formula	space group	case	theory	remark	average volume per atom [Å³/atom]	experimental value
CaSr2B2Se6	C2/m, monoclinic	-	PET-OMat-S (machine-learned potential)	-	26.7	-
AlLaP2O6	R-3m, rhombohedral	at 5 GPa	HSE06	-	11.1	-
CdAgKS2	P2/c, monoclinic	-	PBEsol	-	25.5	-
WHf2C2N	Imm2, orthorhombic	-	HSE06	-	11.4	-
CaPt4In2Sn	R-3m	-	PBEsol	-	18.3	-
Co3V	Pm-3m, cubic	+2.4% biaxial strain in the (001) plane	TM	-	10.8	unstrained Co3V (P6/mmm): volume 11.21 Å³/atom (diffraction)
karrooite (MgTi2O5)	Cmcm	-1.6% biaxial strain in the (010) plane	GFN1-xTB (tight binding)	-	9.8	unstrained MgTi2O5 (Cmcm): volume 11.37 Å³/atom (diffraction)
Re7Nb6	R-3m, rhombohedral	-	PBEsol	-	16.4	-
Sn2Fe5Si	Cmmm, orthorhombic	-	PET-OMat-S (machine-learned potential)	not the ground state	13.4	-
Al4CoSc2Ge2	I4/mmm, tetragonal	-3.6% biaxial strain in the (100) plane	HSE06	-	15.8	-
Cu2MgSiSSe3	P1, triclinic	P1 order with 67% unlike pairs	HSE06	-	21.4	-
AgAu8	I4/mmm, tetragonal	-	PBEsol	-	16.9	-
Cu8Ag	I4/mmm, tetragonal	-	PBEsol	-	12.0	-
TiVHf2S8	P-3m1	-	rVV10	-	20.8	-
Mn2N	P63/mmc, hexagonal	-	TM	doubtful: the cell isn't fully relaxed	8.7	-
V2Zr2CN3	Cmmm, orthorhombic	-	PBEsol	-	10.5	-